Calculated properties

Within r2SCAN+U, MgFe4O5 in P-1 is found to have a maximum local moment m_max of 3.39 μ_B, a saturation magnetic polarisation J_s of 0.00 T and an energy of the lowest non-ferromagnetic order relative to the ferromagnetic state of -40 meV per magnetic atom. ScNb2Pd in P4/nmm was studied in r²SCAN, where its maximum local moment m_max equals 0.35 μ_B, its saturation magnetic polarisation J_s equals 0.01 T, its modulus of the electron spin polarization P(E_F) equals 0.00 % and its energy of the lowest non-ferromagnetic order relative to the ferromagnetic state equals 27 meV per magnetic atom. Within r²SCAN, TaV₂In in P4/mmm is found to have a maximum local moment m_max of 2.61 μ_B, a saturation magnetic polarisation J_s of 0.00 T and a modulus of the electron spin polarization P(E_F) of 0.00 %. BaSr₂Tc₃O₉ in I4/mmm was studied in HSE, where its maximum local moment m_max equals 1.59 μ_B, its saturation magnetic polarisation J_s equals 0.00 T and its energy of the lowest non-ferromagnetic order relative to the ferromagnetic state equals -394 meV per magnetic atom. Within r2SCAN+U+rVV10, Y₂CoSnO₆ in R-3m is found to have a maximum local moment m_max of 2.38 μ_B, a saturation magnetic polarisation J_s of 0.00 T and an energy of the lowest non-ferromagnetic order relative to the ferromagnetic state of -5 meV per magnetic atom. Within r²SCAN, Ni₃Pd₄Zn in P4/mmm (remark: the magnetic order is undecided) is found to have a maximum local moment m_max of 0.99 μ_B, a saturation magnetic polarisation J_s of 0.00 T, a modulus of the electron spin polarization P(E_F) of 0.00 % and an energy of the lowest non-ferromagnetic order relative to the ferromagnetic state of 0.0 meV per magnetic atom. LiMnRhO₄ in P3₁21 was studied in r2SCAN+U (remark: the magnetic order is undecided), where its maximum local moment m_max equals 2.72 μ_B, its saturation magnetic polarisation J_s equals 0.32 T and its energy of the lowest non-ferromagnetic order relative to the ferromagnetic state equals -1 meV per magnetic atom. CoSnGe in P2₁ was studied in r²SCAN, where its maximum local moment m_max equals 1.09 μ_B, its saturation magnetic polarisation J_s equals 0.01 T, its modulus of the electron spin polarization P(E_F) equals 58 % and its energy of the lowest non-ferromagnetic order relative to the ferromagnetic state equals -39 meV per magnetic atom. Within r2SCAN+U+rVV10, CuFe(CO₃)₂ in C2/m is found to have a maximum local moment m_max of 3.42 μ_B, a saturation magnetic polarisation J_s of 0.00 T and an energy of the lowest non-ferromagnetic order relative to the ferromagnetic state of -36 meV per magnetic atom. Within r²SCAN, Mn₃Cu₄Si in C2 is found to have a maximum local moment m_max of 3.53 μ_B, a saturation magnetic polarisation J_s of 0.00 T, a modulus of the electron spin polarization P(E_F) of 0.00 % and an energy of the lowest non-ferromagnetic order relative to the ferromagnetic state of -94.7 meV per magnetic atom. Within r²SCAN, VFe₂Ir in P4/mmm is found to have a maximum local moment m_max of 2.71 μ_B, a saturation magnetic polarisation J_s of 0.84 T and a modulus of the electron spin polarization P(E_F) of 72 %. HfNi₂N in Cmcm was studied in r²SCAN (remark: the magnetic order is undecided), where its maximum local moment m_max equals 0.47 μ_B, its saturation magnetic polarisation J_s equals 0.25 T, its modulus of the electron spin polarization P(E_F) equals 27 % and its energy of the lowest non-ferromagnetic order relative to the ferromagnetic state equals 2 meV per magnetic atom. Mg2HfV2O6 in Pnma was studied in r2SCAN+U, where its maximum local moment m_max equals 2.12 μ_B, its saturation magnetic polarisation J_s equals 0.00 T and its energy of the lowest non-ferromagnetic order relative to the ferromagnetic state equals -189 meV per magnetic atom. In experiments on CoF2 (P42/mnm), the ordered moment is 2.57 μB (for Co, at a low temperature). Within r2SCAN+U, CoF₂ (cobaltous fluoride) in Fm-3m is found to have a maximum local moment m_max of 2.71 μ_B, a saturation magnetic polarisation J_s of 0.00 T and an energy of the lowest non-ferromagnetic order relative to the ferromagnetic state of -10 meV per magnetic atom. Mn2WO5 in C2/m was studied in r2SCAN+U, where its maximum local moment m_max equals 4.24 μ_B, its saturation magnetic polarisation J_s equals 0.00 T and its energy of the lowest non-ferromagnetic order relative to the ferromagnetic state equals -33 meV per magnetic atom. SrCoSb₂S₅ in P2₁/m was studied in r²SCAN, where its maximum local moment m_max equals 2.30 μ_B, its saturation magnetic polarisation J_s equals 0.00 T and its energy of the lowest non-ferromagnetic order relative to the ferromagnetic state equals -52 meV per magnetic atom.